DFT results

compound	symmetry	theory	average volume per atom [A^3/atom]	experimental value
SrZnAsBr	R-3m	r2SCAN+rVV10	27.0	-
FePd6Cu3	P21/m	r²SCAN	13.8	-
Ba7PS5	Cmcm	r2SCAN+rVV10	34.2	-
NaHg2O2Br	P6222	r²SCAN	20.5	-
CaCu3Al5	Cmcm	r²SCAN	17.2	-
Hf2Fe2In	Cmmm	r²SCAN	17.7	-
V2W5Mo5	C2/m	r²SCAN	15.3	-
RbSnBr2Cl	I4/mcm	r2SCAN+rVV10	35.6	-
Y6Mg23As	Fm-3m	r²SCAN	24.3	-
Sc3RhPd2Ga3	P-62m	r²SCAN	16.9	-
K2TeBr4	I4/mmm	r2SCAN+rVV10	34.4	-
Ca2Au4ZnGa3	P-4m2	r²SCAN	20.2	-
Y3RhIr2	Cmmm	r²SCAN	19.9	-
AgPb2NpO8	C2/m	r²SCAN	14.4	-
ordered Sc4.5In1.5N	P-3m1	r²SCAN	19.3	-
monoclinic RbH2PO4	P21/m	r²SCAN	13.1	volume 13.58 Å³/atom (diffraction)
Ca2AlSn2	C2/m	r²SCAN	27.3	-
ScCuZnIn	F-43m	r²SCAN	16.9	-
Ag4AuZn4	I4/mmm	r²SCAN	15.9	-
Zn2Mn3O8	Pmn21	r2SCAN+U	10.2	-
La2Mg12Ga7	P-3	r²SCAN	21.9	-
Mg3BiSb	P21/m	r2SCAN+rVV10	29.6	-
Ti9In3C2	P-3m1	r²SCAN	16.1	-
Sr2NiPt3Sb4	P-4m2	r²SCAN	22.9	-
Ba2CuAmO6	I4/m	r2SCAN+U	14.5	-
Zr10MnSb5	I422	r²SCAN	21.8	-
CoNi4Cu5	C2/m	r²SCAN	11.0	-
Pu3I7Br	P3m1	r2SCAN+rVV10	43.0	-
V4Co2N	Fd-3m	r²SCAN	11.2	-
Ba2LaOsO6	Fm-3m	r²SCAN	15.9	-
C8H14O10	P21/c	r2SCAN+rVV10	8.3	-
LaRhP	P63/mmc	r²SCAN	20.7	-